DFT results

Within GGA-PBE, rutile TiO2 (space group P42/mnm) (at 10 GPa) is found to have a ρ_calc of 4.326 g/cm^3, a mean nearest-neighbour distance of 1.943 Å and a shortest Ti nearest-neighbor distance of 1.943 Å. In experiments on TiO2 (rutile, P42/mnm) at ambient pressure, the density is 4.24 g/cm³.

Within HSE06@PBE, HfO2 (space group P42/nmc) (-1% uniaxial strain along [001]) is found to have a calculated E_g of 6.37 eV. When unstrained HfO2 (monoclinic, P21/c) is measured, the band gap is 5.7 eV.

Within MACE-MPA-0 (machine-learned potential), CsCl-type HgMn (space group Pm3̄m, No. 221) (remark: not the ground state) is found to have a mean atomic volume of 18.3 Å3/atom. Experimentally, it has a volume of 18.21 Å³/atom (diffraction).

tetragonal indium(II) sulfide (space group I4/mcm, No. 140) was studied in PET-OMAD-S (machine-learned potential), where its lowest ω_opt(Γ) (< 0 if imaginary) equals -45.40 1/cm.